First-principles data

Calculations on a neutral molybdenum self-interstitial (Moᵢ) in W₃MoS₄Te₄ [P3m1] (cell size N_atoms = 36) with rev-vdW-DF2 yield a greatest distance moved by any host atom of 1.042 Å. With DFT-PBE, we obtain for the (100) surface of NiCu6 [C2/m] (4.2 Å film) a surface formation energy of 1.5 J/m^2. With LAK, we obtain for a neutral Mg vacancy (site 3 of 3) in Mg7Al [P-6m2] (48-atom cell, Al-rich) (remark: doubtful: it includes the strain energy of another functional's geometry) a defect formation energy of 0.8 eV. Calculations on the (100) OsO₂ surface [P4₂/mnm] (d_slab = 8.9 Å) with DFT-PBEsol yield a surface formation energy of 2.0 J/m^2. Experimentally, MoO3 (Pnma) has a volume of 12.68 Å³/atom (diffraction). Calculations on MoO3 [R-3m] with DFT-PBEsol yield a mean atomic volume of 14 Å^3/atom. With DFT-r2SCAN, we obtain for AuInSb [Amm2] a ρ of 9.542 g/cm^3, a nearest-neighbor distance averaged over all atoms of 2.847 Å, an a of 4.569 Å, a length of lattice vector b of 9.986 Å, a cell parameter along the c axis of 13.23 Å and an average distance from Sb to its 4 nearest neighbors of 2.952 Å. With PBE+D3, we obtain for a neutral gallium vacancy (V_{Ga}) in InGaMgO₄ [R3m] (28-site supercell, all Δμ = 0 relative to the elemental phases) (remark: doubtful: it includes the strain energy of another functional's geometry) a defect formation energy of 8.8 eV. With DFT-PBEsol, we obtain for the (010) SnGeTe₂ surface [Cm] (d_slab = 6.4 Å) a surface formation energy of 0.4 J/m^2. With DFT-PBE, we obtain for TiRuO₄ [P4̄2₁m] an electronic DOS in a window of about ±0.4 eV centered on the Fermi energy of 0.528 states/eV per atom, a Hill shear modulus of 92.72 GPa, a Young's modulus (Voigt–Reuss–Hill average) of 245.5 GPa, a C11 of 295.2 GPa, a C12 of 218.6 GPa and a C13 of 188.2 GPa. With DFT-PBE, we obtain for Y₃GaO₆ [R3] an E_form of -3.0 eV per atom. Calculations on a neutral nickel antisite on the aluminum site (Ni_{Al}) in B2 NiAl (cell size N_atoms = 32) with DFT-r2SCAN yield an electronic DOS in a window of about ±0.4 eV centered on the Fermi energy of 0.463 states/eV per atom. With DFT-PBE, we obtain for the (110) δ-TiN surface (d_slab = 4.5 Å) a surface formation energy of 2.8 J/m^2.